First-principles data

1. Be3HgTe4 (space group P-43m): DD-r2SCANH calculated band gap 1.8 eV
2. hafnium(IV) oxide (HfO2) (space group #31), (100) facet, 3.4 Å film: r2SCAN calculated band gap 4.7 eV; vs expt.: bulk HfO2 (P21/c): band gap = 5.9 eV